monoclinic HoP$_{5}$O$_{14}$ (space group No. 15) by r2SCAN meta-GGA -> volume per atom 12.8 Å³ per atom; vs expt.: volume 12.77 Å³/atom (diffraction)
ZrPd$_{5}$ (space group No. 12) by r2SCAN meta-GGA -> volume per atom 15.7 Å³ per atom
Ba12CuAu5 (space group C2/m) by r2SCAN+rVV10 -> volume per atom 47.9 Å³ per atom
BaMoO4Cl (space group C2/m) by r2SCAN+rVV10 -> volume per atom 18.9 Å³ per atom
Cs$_{3}$Y$_{2}$PaSe$_{6}$ (space group No. 12) by r2SCAN+rVV10 -> volume per atom 32.2 Å³ per atom
CaTe$_{2}$F$_{10}$ (space group No. 15) by r2SCAN+rVV10 -> volume per atom 13.6 Å³ per atom
Co$_{2}$NiAl$_{3}$ (space group No. 123) by r2SCAN meta-GGA -> volume per atom 11.6 Å³ per atom
LaNiCuSi$_{2}$ (space group No. 119) by r2SCAN meta-GGA -> volume per atom 16.6 Å³ per atom
Tl$_{2}$MgNpSe$_{4}$ (space group No. 10) by r2SCAN+rVV10 -> volume per atom 27.4 Å³ per atom
Ti2BiSb (space group Pbcm) by r2SCAN meta-GGA -> volume per atom 23.0 Å³ per atom
SrZnSb (space group No. 12) by r2SCAN+rVV10 -> volume per atom 29.1 Å³ per atom
Y$_{2}$RuSi (space group No. 38) by r2SCAN meta-GGA -> volume per atom 21.9 Å³ per atom
HfPtCuAl (space group No. 216) by r2SCAN meta-GGA -> volume per atom 15.6 Å³ per atom
CaCoZn$_{11}$ (space group No. 12) by r2SCAN meta-GGA -> volume per atom 15.0 Å³ per atom
Li$_{6}$NiO$_{4}$ (space group No. 59) by r2SCAN+U -> volume per atom 8.8 Å³ per atom
CsAgPaTe4 (space group P21/m) by r2SCAN+rVV10 -> volume per atom 33.9 Å³ per atom
ordered PdIn$_{0.75}$Al$_{0.25}$ (space group No. 146) by r2SCAN meta-GGA -> volume per atom 17.1 Å³ per atom
KMg$_{4}$As$_{3}$ (space group No. 166) by r2SCAN+rVV10 -> volume per atom 24.8 Å³ per atom
Zr$_{12}$IrIn$_{3}$ (space group No. 123) by r2SCAN meta-GGA -> volume per atom 21.8 Å³ per atom
Ta$_{2}$NbTe$_{2}$S$_{4}$ (space group No. 156) by r2SCAN+rVV10 -> volume per atom 22.4 Å³ per atom
UO2(IO3)2 (space group P21/c) by r2SCAN meta-GGA -> volume per atom 16.3 Å³ per atom; vs expt.: volume 16.17 Å³/atom (diffraction)
CuGaW$_{2}$O$_{8}$ (space group No. 15) by r2SCAN meta-GGA -> volume per atom 10.7 Å³ per atom
BaCaGdSbO$_{6}$ (space group No. 15) by r2SCAN meta-GGA -> volume per atom 14.5 Å³ per atom
LiUF$_{5}$ (space group No. 88) by r2SCAN+U -> volume per atom 12.8 Å³ per atom; vs expt.: volume 12.95 Å³/atom (diffraction)
K4P4O8N4H4·4H2O (space group P21/c) by r2SCAN meta-GGA -> volume per atom 11.7 Å³ per atom; vs expt.: volume 11.87 Å³/atom (diffraction)
Rb$_{3}$TaTe$_{2}$S$_{2}$ (space group No. 42) by r2SCAN+rVV10 -> volume per atom 37.6 Å³ per atom
CoIrCuSi (space group No. 216) by r2SCAN meta-GGA -> volume per atom 11.9 Å³ per atom
Ba3Po2Se (space group P-3m1) by r2SCAN+rVV10 -> volume per atom 42.2 Å³ per atom
Ra$_{3}$Sc$_{2}$UO$_{9}$ (space group No. 164) by r2SCAN meta-GGA -> volume per atom 15.5 Å³ per atom
Ca$_{3}$Zn$_{2}$Sn (space group No. 65) by r2SCAN meta-GGA -> volume per atom 25.8 Å³ per atom
YCo$_{2}$Cu (space group No. 160) by r2SCAN meta-GGA -> volume per atom 16.4 Å³ per atom
FePt$_{6}$Cu (space group No. 225) by r2SCAN meta-GGA -> volume per atom 14.5 Å³ per atom